Computed values

crystal; symmetry; case; functional; remark; net magnetization [μ_B/atom]; measured
chromium titanium telluride CrTi2Te4; C2/m; 120° spiral spin structure; PBEsol; -; 0.00; -
ScHf2Fe9; R-3m; -4.5% uniaxial strain along [0001], other dimensions held; vdW-DF2; -; 0.83; -
intermetallic FeSn2; Fddd; spins antiparallel between neighbouring (001) planes; PBEsol; -; 0.00; -
NaVS2; R3m; -; LDA; not the ground state; 0.50; -
intermetallic Ni5Ag4; I4/mmm; -; OFR2; -; 0.28; -
intermetallic Co4Ga3Sn; R-3m; -; HSE06; -; 0.47; -
Pd2Co2GeSi; P4mm; -; r2SCAN; -; 0.40; -
MnTiVSe4; Cm; spins up-up-down-down; PBEsol; -; 0.00; -
rubidium lithium chromium iodide Rb2LiCrI6; P-3m1; -; r2SCAN; -; 0.30; -
intermetallic Fe5Sn; C2/m; ferromagnetically ordered; PBEsol; -; 1.91; -
intermetallic CaFeSn2; Cmcm; -; r2SCAN; -; 0.00; -
MnAu5Ag2; I4/mmm; -; LDA; -; 0.53; -
intermetallic Co4Pt5Cu; P4/mmm; (001) in-plane biaxial strain of +1%; HSE06; -; 1.03; -
MnGaAl3; Imma; +1.5% biaxial strain in the (001) plane, other dimensions held; PBEsol; -; 0.13; -
uranium copper germanide UCu2Ge2; P4/nmm; -; PBEsol+SOC; -; 0.38; UCu2Ge2 (I4/mmm): saturation moment per atom = 0.348 μB (single crystal, 2 K, SQUID magnetometry)
intermetallic TiCoIrAl; P4_222; -; LDA; -; 0.17; -
manganese iron germanide MnFeGe2; P4/mmm; -; LDA; -; 0.14; -
Ti; Pm-3n; -; rev-vdW-DF2; -; 0.34; -
BeFe2Si; P4/mmm; -; r²SCAN+SOC; -; 0.33; -
intermetallic FeAu4Cu3; Pmmm; -; HISS; doubtful: it relaxed to a cell whose proportions differ from the given one's by over 8%; 0.42; -
iron germanide Fe9Ge; C2/m; [001] axis strained uniaxially by +2.4%; MS0; -; 2.12; -
potassium iron oxide K6Fe2O5; Cm; [001] axis strained uniaxially by +0.8%; HSE06; -; 0.00; -
uranium iron germanide UFe2Ge2; I4/mmm; -; PBEsol; doubtful; 0.18; -
Heusler GaCo2Fe; -; (001) in-plane biaxial strain of -1.6%; PBEsol; -; 1.24; unstrained GaCo2Fe (Fm-3m): saturation moment per atom = 1.29 μB (at 4.2 or 5 K)